Simulation summary

Q: What does r2SCAN+U give for tetragonal NiTaO4 (space group I41md)?
A: The incompressibility is 190 GPa.

Task: estimate the r²SCAN result for trigonal TaMo3Ga2C2 (space group P3m1).
Answer: incompressibility 202 GPa

Task: estimate the r2SCAN+rVV10 result for Pb2WO5 (space group P21/c).
Answer: incompressibility 35 GPa

Q: What does r²SCAN give for tetragonal CaCo2Si2 (space group I4/mmm)?
A: The incompressibility is 120 GPa.

Q: What does r²SCAN give for trigonal Ru6Ga5Ge (space group P-3m1)?
A: The incompressibility is 226 GPa.

Q: What does r²SCAN give for tetragonal Nb6RhPd (space group P4/mmm)?
A: The incompressibility is 198 GPa.

Task: estimate the r2SCAN+U result for monoclinic Ca2CoTaO6 (space group P21/m).
Answer: incompressibility 172 GPa

Q: What does r²SCAN give for tetragonal FeNiPt2 (space group P4/mmm)?
A: The incompressibility is 232 GPa.

Task: estimate the r2SCAN+rVV10 result for cubic La2H3O (space group Pn-3m).
Answer: incompressibility 87 GPa

Q: What does r²SCAN give for hexagonal Sc3PdAl3Si2 (space group P-62m)?
A: The incompressibility is 115 GPa.

Q: What does r²SCAN give for hexagonal Ba5O(AsO4)3 (space group P63/m)?
A: The incompressibility is 63 GPa.

Task: estimate the r2SCAN+rVV10 result for Na2HgPb (space group Cmcm).
Answer: incompressibility 20 GPa

Task: estimate the r²SCAN result for alpha-Zn2V2O7 (space group C2/c).
Answer: incompressibility 62 GPa
When it is measured, the bulk modulus is 58 GPa (powder, synchrotron XRD under pressure).

Q: What does r²SCAN give for orthorhombic CaCrO3 (space group Pnma)?
A: The incompressibility is 196 GPa.
Experiment gives it a bulk modulus of 189 GPa (perovskite, 298 K, high-pressure x-ray diffraction).

Task: estimate the r2SCAN+rVV10 result for tetragonal Ba5In4Bi5 (space group P4nc).
Answer: incompressibility 34 GPa

Task: estimate the r²SCAN result for tetragonal ScNbGe (space group P4/nmm).
Answer: incompressibility 120 GPa

Task: estimate the r2SCAN+rVV10 result for orthorhombic La2Sn3Bi3 (space group Pmmm).
Answer: incompressibility 58 GPa

Q: What does r2SCAN+rVV10 give for orthorhombic Ru3PdGa4 (space group Pmmm)?
A: The incompressibility is 217 GPa.

Task: estimate the r2SCAN+U result for tetragonal Y2Cr2O7 (space group I41/a).
Answer: incompressibility 209 GPa

Q: What does GGA-PBEsol give for Cu5Sn2 (space group Cmcm)?
A: The incompressibility is 115 GPa.

Q: What does r²SCAN give for orthorhombic Ba2SnSe3F2 (space group Pnma)?
A: The incompressibility is 40 GPa.

Q: What does r²SCAN give for Ca3Ge9B36C (space group R3m)?
A: The incompressibility is 159 GPa.

Task: estimate the r²SCAN result for Sc4CoNi2 (space group I4/mmm).
Answer: incompressibility 85 GPa

Q: What does r²SCAN give for LaMnFeSi2 (space group I-4m2)?
A: The incompressibility is 92 GPa.

Task: estimate the r2SCAN+rVV10 result for wolframite InTaO4 (space group P2/c).
Answer: incompressibility 193 GPa
Measurements on it find a bulk modulus of 179 GPa (wolframite).

Q: What does r2SCAN+rVV10 give for HgIn4P4S (space group R3m)?
A: The incompressibility is 69 GPa.

Q: What does r²SCAN give for hexagonal LiBa3Os2O9 (space group P63/mmc)?
A: The incompressibility is 94 GPa.

Task: estimate the r²SCAN result for monoclinic Zr5O2N (space group C2/c).
Answer: incompressibility 183 GPa

Q: What does r2SCAN+rVV10 give for hexagonal YZnSn (space group P63/mmc)?
A: The incompressibility is 68 GPa.

Q: What does r²SCAN give for triclinic Rb4HfO4 (space group P-1)?
A: The incompressibility is 34 GPa.

Task: estimate the r²SCAN result for monoclinic Y2Si2O7 (space group P21/m).
Answer: incompressibility 116 GPa
Measurements on Y2Si2O7 (γ, P21/c) find a bulk modulus of 112 GPa (ceramic).

Q: What does r2SCAN+rVV10 give for monoclinic La2CoAg (space group P21/m)?
A: The incompressibility is 46 GPa.